Calculated properties

Formula, Symmetry, System, Method, Remark, Result, expt.
(112̄0)-oriented PbTh surface, No. 166, film 8.7 angstroms in thickness, r²SCAN+SOC, doubtful: it includes the strain energy of another functional's geometry, surface energy 0.93 J/m², -
(112̄0)-oriented TiP-type zirconium monoarsenide surface, No. 194, film 9.5 angstroms in thickness, DFT (PBEsol), -, surface energy 1.64 J/m², -
(112̄0)-oriented alpha-lithium aluminate surface, -, film 14.0 angstroms in thickness, DFT (PBEsol), -, ionization potential 5.84 eV, -
GaInSeTe, No. 156, "two-dimensional (2D) nanosheet, layer number N = 1", DFT (LDA), doubtful, electron affinity 4.27 eV, -
D022 VPt3, I4/mmm, "(100) surface, 3.8 Å film", DFT (PBE), -, work function 5.06 eV, -
Au₂CuSn₃, No. 164, -, PET-OMAD-S (machine-learned potential), -, bulk modulus 85 GPa, -
PbPd₂Y₂, No. 127, -, DFT (r2SCAN), -, lattice constant a 7.785 Å; lattice constant c 3.714 Å; density 8.822 g/cm³; mean distance to the nearest neighbour 2.872 Å; shortest distance between two atoms 2.746 Å, "a = 7.726, c = 3.678 Å (diffraction)"
(101̄0)-oriented ordered Mg₀.₅Cd₀.₅Se surface, No. 186, film 3.7 angstroms in thickness, PET-OMAD-S (machine-learned potential), -, surface energy 0.34 J/m², -
Nb₂O₅ (niobium pentoxide), No. 59, "(010) surface, film 19.3 angstroms in thickness", LAK, -, calculated band gap 1.57 eV, bulk Nb2O5 (phase not stated): band gap = 3.48 eV
ordered Hf₀.₅Ti₀.₅N, No. 123, "neutral vacant Ti site, 32 atoms/cell", DFT (PBE), -, mean outward shift of the defect site's first shell of neighbours 0.095 Å; largest shift of a host atom 0.100 Å, -
AuCuSn₂, No. 156, "substitutional Zn impurity at the Cu site (site 3 of 3), 1 out of 9", DFT (PBEsol), -, substitution energy 0.11 eV, -
CuAu-ordered InAlAs2, P-4m2, "neutral As vacancy, 32-atom cell, from the pure elements", DFT (PBE), -, formation energy 3.09 eV, -
BiSbSeTe₂, No. 1, "neutral vacant Se site (3-fold site), relative to the pure elements, supercell of 30 atoms", PET-OMat-S+D3(BJ) (machine-learned potential), -, formation energy 1.83 eV, -
IrPd2NiGe2, P4/nmm, -, DFT (PBEsol), -, volume 14.4 Å³ per atom, -
Au₂InSc, No. 225, -, r²SCAN+rVV10, doubtful: it includes the strain energy of another functional's geometry, formation energy -0.70 eV per atom, -
BrCl₅CoNi₂, No. 8, -, r²SCAN0, -, calculated band gap 4.88 eV, -